DFT results

Within PBE, hexagonal manganese palladium germanide MnPdGe [P6̄2m, no. 189] (spin-unpolarized) is found to have a computed Eg of 0.00 eV.
Within PBE+D3(BJ), tetragonal K₂CaH₂Br₂ [P4/mmm, no. 123] is found to have a computed Eg of 3.52 eV.
Within LDA, half-Heusler MgAuSn is found to have a computed Eg of 0.00 eV.
Within PBEsol, tetragonal intermetallic Ni₂Cu₃Al₅ [P4/mmm, no. 123] (+1.5% [001]/[100] shear strain) is found to have a computed Eg of 0.00 eV.
Experiment gives KNiF3 (Pm-3m) a band gap of 6.2 eV (cubic perovskite, approximate value). Within HSE06, cubic perovskite KNiF₃ [Pm3̄m, no. 221] is found to have a computed Eg of 6.20 eV.
Measurements on Cd0.5Zn0.5S0.5Se0.5 (wurtzite, P63mc) find a band gap of 2.43 eV (film, 300 K, optical transmission). Within PBEsol+D3, trigonal CdZnSSe [P3m1, no. 156] ((0001)-plane biaxial strain: +0.75%) is found to have a computed Eg of 0.69 eV.
Within HSE03, cubic cesium zinc fluoride CsZnF₃ [Pm3̄m, no. 221] is found to have a computed Eg of 5.88 eV.
In the lab, unstrained GaSe (R3m) shows a band gap of 2.0 eV. gamma-GaSe ((0001)-plane biaxial strain: +2.4%) was studied in LDA, where its computed Eg equals 0.16 eV.
Within GW (G0W0@PBE), trigonal yttrium scandium indium nitride YScInN₃ [P3m1, no. 156] ((101̄0)-plane biaxial strain: +1.6%) is found to have a computed Eg of 1.86 eV.
Within r²SCAN, trigonal Ge₅Si₇ [P3m1, no. 156] (under uniaxial strain of +2% in the [11̄00] direction) is found to have a computed Eg of 0.17 eV.
Within PBE0@PBE, orthorhombic BC₂P [P222₁, no. 17] (uniaxial ε_[100] = -3.6%, ε⊥ = 0) is found to have a computed Eg of 2.29 eV.
Within HSE06@PBE, orthorhombic Na₂Si₂O₅ [Ccc2, no. 37] ((001)-plane biaxial strain: -0.5%) is found to have a computed Eg of 6.30 eV.